First-principles data

crystal  space group  case  functional  remark  result  measured
TiVO4  C2/m  (110) surface, ending in O over O and V  r2SCAN+U  -  mean in-plane tensile surface stress 2.2 N/m  -
CuSiO3 (001)  Pmma  top layer O (out of SiO), then Si (out of SiO) and 2 O, from the bulk band edges  HSE06  -  electron affinity 3.84 eV  -
alpha-quartz SiO2  P3221  B on Si's site next to B on Si's site  HSE06  the host may rearrange around B_Si–B_Si(0)  total spin moment for q = 0 0 μB  -
L12 TiPt3 (110)  Pm-3m  top layer half a plane of Pt, then TiPt  r2SCAN  -  vacuum work function 4.95 eV  TiPt3 (Pm-3m): work function 5.02 eV (single crystal, (111) face, ultraviolet photoelectron spectroscopy)
BaLaMgRuO6 (100)  I-4  top layer half a plane of O, then half a plane of O and BaLaMgRuO2, from the bulk band edges  HSE06  -  electron affinity 4.08 eV  -
cubic In2O3  -  interstitial fluorine atom neighboring silicon incorporated on the indium sublattice  HSE06  the host may rearrange around Si_In–F_i(+1); Si_In–F_i can rearrange into a lower defect  total spin moment for q = +1 1 μB  -
C7H9CuMo3N5O10  P21/m  -  HSE06  -  calculated band gap of the monolayer 3.09 eV  -
Ba2TbNbO6 (100)  I4/m  top layer O, then O and Ba2TbNbO2, from the bulk band edges  r2SCAN  4f levels left out  electron affinity 2.50 eV  -
SrGeI4  C2/m  -  r2SCAN+rVV10  -  E_exf per unit area 10.8 meV/Å²; E_exfoliation 63 meV/atom; exfoliation energy relative to a lower-energy bulk stacking 11.0 meV/Å²  -
Hf2Ti2C3  C2/m  -  r2SCAN  -  volume 13.0 A^3/atom  -
Mg2Ga2Se5 (0001)  P-3m1  top layer Se, then Ga, from the bulk band edges  r2SCAN+rVV10  -  valence band maximum below the vacuum level 5.30 eV  -
GeB2O3F2  P31m  -  r2SCAN+rVV10  -  E_exf per unit area 55.8 meV/Å²; E_exfoliation 118 meV/atom; exfoliation energy E_exf with the layer frozen at its bulk geometry 85.5 meV/Å²; electrostatic potential step across the monolayer 3.74 eV; layer thickness between outermost atomic planes 2.96 angstrom  -